- ordered Sn0.125Si0.375Ge0.5 [I-42m], applied [001]–[110] shear of +1.2%: GFN1-xTB (tight binding) minimum optical phonon frequency ω_min at the Γ point (imaginary modes negative) 59.27 cm-1
- dihafnium sulfide (Hf2S) [P6_3/mmc]: PBEsol (remark: doubtful: the average over energy may be far from the value at the Fermi level itself, and can even change the other way) DOS near EF (about ±0.2 eV) 0.409 states/eV per atom
- Sm2TiAlO6 [P4/mmm]: PBE volume per atom 11.4 A^3/atom
- Al4C2Ge [R3m], at 16 GPa: LDA relative volume change -12.18 %
- NbSnSe4, nanosheet, in the NbSnS4 lattice: PBEsol avg. NN distance rNN 2.591 Å, separation of the outermost nuclei along the surface normal 3.265 Å, mean distance between the selenium site and the 3 closest atoms 2.634 Å
- PbSnSeTe [P4/mmm]: PBEsol unit-cell parameter a 4.396 Å, c-axis length 6.190 Å, calculated density 7.393 g/cm3, avg. NN distance rNN 3.095 Å
- Ge2N2O [Cmc21], -1% biaxial strain in the (010) plane: revPBE+D3(BJ) CBM effective mass 0.34 m₀
- omeiite (OsAs2) [Pnnm]: vdW-DF-cx+U volume per atom 17.1 A^3/atom; vs experiment: volume = 16.82 Å³/atom (diffraction)
- ordered Zr0.5Hf0.5S2 [R-3m], in the ZrTiS4 lattice: PBEsol DOS near EF (about ±0.2 eV) 0.262 states/eV per atom
- MnCuCd2 [P4/mmm]: PBE volume per atom 17.2 A^3/atom
- FeAg [R-3m], -0.8% (10-10) biaxial strain: PBE DOS near EF (about ±0.2 eV) 0.909 states/eV per atom, average electron speed at the Fermi level 3.802 10⁵ m/s, degree of spin polarisation around EF -67.99 %, largest local spin magnetic moment μ_spin 2.822 μB, strain energy Es 1.221 meV atom⁻¹, mean in-plane normal stress in the tension-positive convention -1.565 GPa
- ordered LiTa0.5Nb0.5O3 [R3], -2.25% [0001] uniaxial strain, lateral dimensions fixed: PET-MAD-S 1.6 (machine-learned potential) strain energy Es 4.230 meV atom⁻¹, longitudinal stress in uniaxial tension (+) or compression (−) -5.768 GPa
- Ir3AgCu4Al8 [Cm], +1% (100) biaxial strain: PBE maximum first-shell Al–neighbour separation r_max 3.152 Å, lattice strain perpendicular to the (100) planes -0.739 %
- CuTe2I [P2_1/c], applied [001]–[010] shear of +2.25%: r2SCAN+D3(BJ) avg. NN distance rNN 2.556 Å, minimum distance from Cu to its nearest neighbors 2.538 Å, maximum first-shell Cu–neighbour separation r_max 2.643 Å
- MgCd5S3Te3 [Pm]: PBE minimum distance from Mg to its nearest neighbors 2.486 Å, maximum first-shell Mg–neighbour separation r_max 2.863 Å
- rhombohedral perovskite BiAlO3, at 2.5 GPa: PBE volume per atom 11.3 A^3/atom
- ordered Cd0.75Zn0.25S [Cm], +1.2% uniaxial strain parallel to [100]: PBEsol mh* (harmonic average over directions) 0.343 m₀, strain energy Es 0.570 meV atom⁻¹, longitudinal stress in uniaxial tension (+) or compression (−) 0.718 GPa
- diarsenic tritelluride (As2Te3) [C2/m], +0.8% uniaxial strain parallel to [100]: PBE+D3(BJ) (remark: doubtful: the gap is so narrow that the bands may be inverted) mh* (harmonic average over directions) 0.116 m₀; vs experiment: unstrained As2Te3 (C2/m): hole mass = 0.5 m_e
- YSc2AlN4 [I-4m2]: SevenNet-0+D3(BJ) (machine-learned potential) (remark: without LO-TO splitting) maximum zone-center phonon frequency (no LO-TO splitting) 634 cm-1
- TaW7 [C2/m], (001)-plane biaxial strain: -2.25%, cell clamped out of plane: PET-MAD-S 1.6 (machine-learned potential) strain energy Es 27.57 meV atom⁻¹, mean in-plane normal stress in the tension-positive convention -12.83 GPa
- LiMgBO3 [C2/c]: r2SCAN+rVV10 (remark: doubtful) mh* (harmonic average over directions) 2.126 m₀
- marcasite-type ruthenium diarsenide: PBEsol calculated min. direct gap 0.749 eV
- PbCdSe2 [R-3m]: PBEsol calculated min. direct gap 0.665 eV
- MgCd2ZnSe4 [P3m1]: PET-OMat-S+D3(BJ) (machine-learned potential) formation energy per atom -0.73 eV atom⁻¹